[GGA-PBEsol] Mo7Ti (Cmmm): volume per atom = 15.3 Å³ per atom
[r2SCAN+D3(BJ)] BiMgSbF12 (P1): volume per atom = 13.2 Å³ per atom
[GGA-PBEsol] Ga2AgLiSe4 (I-4): volume per atom = 23.6 Å³ per atom
[GGA-PBEsol] Ni3Sn (P63/mmc), -1.6% biaxial strain in the (10-10) plane: volume per atom = 12.2 Å³ per atom [experimental value: unstrained Ni3Sn (P63/mmc): volume = 12.89 Å³/atom (diffraction)]
[SevenNet-l3i5+D3(BJ) (machine-learned potential)] BiSbOS2 (P4/nmm), under biaxial strain of -3% in the (001) plane: volume per atom = 19.9 Å³ per atom
[r²SCAN] NbNaCs2Se4 (I-42m): volume per atom = 35.6 Å³ per atom
[HSE] Bi2Au3K2Cs (R-3m): volume per atom = 34.1 Å³ per atom
[rVV10] PbTa5 (Cmmm): volume per atom = 19.5 Å³ per atom
[r²SCAN] SnPt2Ti2Si (P-4m2): volume per atom = 18.3 Å³ per atom
[LDA] CrF6 (R-3), at 1 GPa: volume per atom = 10.6 Å³ per atom
[SCAN0] BiAl4AsSb2 (R3m): volume per atom = 27.7 Å³ per atom
[r²SCAN] Hf3In (Fmmm): volume per atom = 21.8 Å³ per atom
[r2SCANh] TlCsGeCl5Br (Imm2): volume per atom = 29.1 Å³ per atom
[r²SCAN] W2Sr3O9 (R-3m): volume per atom = 12.8 Å³ per atom
[HSE] CdHgBeTe3 (Imm2): volume per atom = 30.6 Å³ per atom
[r²SCAN] Ta4Ni2S11O (Cm): volume per atom = 18.8 Å³ per atom